{"compound": "MgNiPdSn", "space_group": "F-43m", "method": "r2SCAN", "volume [Å³/atom]": 16}
{"compound": "HfZrO4", "space_group": "I-4m2, tetragonal", "method": "r2SCAN", "volume [Å³/atom]": 14}
{"compound": "Cs2NaBP2", "space_group": "C2/m, monoclinic", "method": "r2SCAN+rVV10", "volume [Å³/atom]": 31}
{"compound": "NaSn(SO4)F", "space_group": "P-1, triclinic", "method": "r2SCAN+rVV10", "volume [Å³/atom]": 14}
{"compound": "KGeI3", "space_group": "Pnma, orthorhombic", "method": "r2SCAN+rVV10", "volume [Å³/atom]": 37}
{"compound": "SrSnO3", "space_group": "R-3, rhombohedral", "method": "HSE06", "volume [Å³/atom]": 15, "experimental value": "SrSnO3 (Pnma): volume = 13.13 Å³/atom (diffraction)"}
{"compound": "BaLaTi2S6", "space_group": "P-6m2, hexagonal", "method": "r2SCAN+rVV10", "volume [Å³/atom]": 21}
{"compound": "KAuTe", "space_group": "P63/mmc, hexagonal", "method": "HSE06+D3", "volume [Å³/atom]": 29, "experimental value": "volume = 30.36 Å³/atom (diffraction)"}
{"compound": "SrZrN2", "space_group": "P4/nmm, tetragonal", "method": "r2SCAN+rVV10", "volume [Å³/atom]": 17}
{"compound": "BaMg3Hg2", "space_group": "P6/mmm, hexagonal", "method": "PBEsol", "volume [Å³/atom]": 26}
{"compound": "CsLuO2", "space_group": "P63/mmc", "method": "r2SCAN", "volume [Å³/atom]": 18}
{"compound": "InCl", "space_group": "Cmcm, orthorhombic", "method": "r2SCAN", "volume [Å³/atom]": 30, "experimental value": "InCl (P213): volume = 29.56 Å³/atom (diffraction)"}
{"compound": "BiGaSe3", "space_group": "C2/m", "method": "r2SCAN+rVV10", "volume [Å³/atom]": 28}
{"compound": "NaLi3SiO4", "space_group": "I4/m, tetragonal", "method": "r2SCAN", "volume [Å³/atom]": 10, "experimental value": "NaLi3SiO4 (I41/a): volume = 10.20 Å³/atom (293 K, diffraction)"}
{"compound": "Mg2SiO4", "space_group": "P-3m1, trigonal", "method": "r2SCAN", "volume [Å³/atom]": 10, "experimental value": "Mg2SiO4 (Pnma): volume = 10.34 Å³/atom (diffraction)"}
{"compound": "YAgS2", "space_group": "P-3m1, trigonal", "method": "r2SCAN+rVV10", "volume [Å³/atom]": 21}